Computed values

According to PET-OMat-S (machine-learned potential), the zirconium tungsten silicide ZrWSi₄ (F222) has a V/N of 15.0 Å^3/atom.
At the PBEsol level, SrBaPb2S6 (I-42m) shows a unit cell dimension a of 6.921 Å, a c of 11.60 Å, a ρ_calc of 4.969 g/cm³, a ⟨dNN⟩ of 2.601 Å, a distance from barium to the closest atom in its first coordination shell of 3.168 Å and a maximum first-shell Ba–neighbour separation r_max of 3.461 Å.
At the vdW-DF2 level, the nickel lead antimonide Ni₆PbSb (P4/mmm) (remark: doubtful: it includes the strain energy of another functional's geometry) shows a formation enthalpy of 0.31 eV atom⁻¹.
At the PBE level, D023 hafnium trialuminide (I4/mmm) (+0.75% (100) biaxial strain) shows a density of electronic states g(E) within roughly 0.2 eV on either side of the Fermi level of 0.289 states/eV per atom, an E_strained − E_unstrained of 1.324 meV/atom and an average in-plane stress (σxx + σyy)/2 (tensile > 0) of 1.641 GPa.
According to PET-OMat-S (machine-learned potential), wurtzite indium antimonide (P6₃mc) has a Voigt–Reuss–Hill shear modulus of 19.25 GPa, a VRH-averaged elastic modulus E of 49.76 GPa and a total energy per atom referenced to the zinc-blende (B3) structure of 0.12 meV/atom. Measurements on InSb (F-43m) find a shear modulus of 22.1 GPa (isotropic average of measured elastic constants). Measurements on InSb (zincblende, F-43m) find a Young's modulus of 61.9 GPa (isotropic polycrystal average).
At the PET-OMat-S (machine-learned potential) level, magnesium silicon arsenide (Pna2₁) shows a formation enthalpy of -0.30 eV atom⁻¹.
At the GLLB-SC level, CdTeMoO₆ (P-42₁m) (-3% (001) biaxial strain) shows a conduction-band effective mass of 1.55 m_0.
At the PET-OMat-S+D3(BJ) (machine-learned potential) level, Zn2Sc2S5 (P-3m1) shows a Voigt–Reuss–Hill shear modulus of 30.72 GPa, a VRH-averaged elastic modulus E of 77.66 GPa, an elastic constant C11 of 124.0 GPa, an elastic constant C12 of 40.17 GPa, an elastic constant C13 of 23.65 GPa and an elastic constant C33 of 84.10 GPa.
According to rev-vdW-DF2, InAl5P6 (P3m1) has a conduction-band effective mass of 0.36 m_0.
According to PBE, W3MoO12 (Pmm2) (-2.4% uniaxial strain along [010]) has a V/N of 14.3 Å^3/atom.
At the GFN1-xTB (tight binding) level, ordered MoSe₁.₂₅S₀.₇₅ (Cm) (+0.5% [010] uniaxial strain) shows a theoretical electronic band gap of 1.02 eV.
At the CHGNet 0.3.0 (machine-learned potential) level, rock-salt magnesium selenide (Fm-3m) shows a V/N of 20.8 Å^3/atom.